Relaxed structures from a DFT study of B on Hf's site in HfO2 (P21/c)

They can include metastable forms and reference structures, such as a clean host or a free molecule. Learned potentials proposed many of the starting structures, and made any amorphous part.

A periodic cell (BHf23O48, charge +1), relaxed in r2SCAN with forces of up to 0.29 eV/Å left:
72
Lattice="5.9776 -5.1817 -5.2301 5.9776 5.1817 -5.2301 3.3847 0 10.4407" pbc="T T T"
O 8.422 0.824 -7.021
Hf 10.205 -0.125 -6.796
Hf 7.324 2.378 -6.312
O 8.963 -1.823 -5.908
O 10.853 1.263 -5.266
O 6.257 -1.225 -5.158
O 11.366 -1.217 -5.173
O 6.407 3.98 -4.898
O 8.1 1.631 -4.487
Hf 9.942 -2.273 -4.162
Hf 9.754 2.764 -4.152
Hf 6.884 0.21 -3.729
Hf 12.046 0.272 -3.715
B 7.008 4.461 -3.61
O 7.196 -4.387 -3.523
O 8.6 -0.948 -3.415
O 5.336 1.395 -2.734
O 10.456 1.35 -2.718
O 5.976 3.943 -2.574
O 4.987 -3.659 -2.513
O 5.829 -1.26 -2.536
O 10.981 -1.296 -2.536
O 7.618 -4.195 -2.116
O 7.682 0.929 -1.866
O 12.808 1.003 -1.905
O 2.479 0.899 -1.783
Hf 4.188 -0.195 -1.551
Hf 9.351 -0.2 -1.557
Hf 14.492 -0.111 -1.532
Hf 6.34 -2.751 -1.138
Hf 6.505 2.381 -1.118
O 3.049 -1.705 -0.783
O 8.127 -1.663 -0.846
O 8.13 3.573 -0.733
O 4.885 1.284 -0.145
O 9.995 1.279 -0.129
O 5.354 -1.255 0.093
O 10.484 -1.238 0.067
O 7.284 -3.572 0.582
O 12.337 1.683 0.749
O 7.204 1.721 0.76
Hf 8.882 -2.354 0.977
Hf 8.904 2.852 1.107
Hf 6.012 0.235 1.477
Hf 11.119 0.242 1.494
O 7.673 -0.918 1.801
O 2.394 -1.173 1.934
O 12.829 -0.912 1.873
O 7.728 4.316 1.853
O 9.582 -3.826 2.357
O 4.41 1.357 2.411
O 9.56 1.355 2.466
O 9.995 -1.305 2.647
O 4.847 -1.285 2.701
O 10.042 3.884 2.772
O 6.765 0.939 3.346
Hf 3.354 -0.212 3.663
Hf 8.441 -0.187 3.68
Hf 10.603 -2.721 3.962
Hf 5.585 -2.771 4.146
Hf 5.63 2.412 4.123
O 7.237 -1.612 4.447
O 7.378 3.553 4.463
O 9.105 -3.732 4.917
O 4.048 1.276 5.002
O 9.114 1.303 5.087
O 4.491 -1.239 5.346
O 6.35 1.742 5.993
Hf 8.099 -2.417 6.297
Hf 8.069 2.848 6.312
Hf 5.189 0.225 6.712
O 6.875 -0.871 7.032
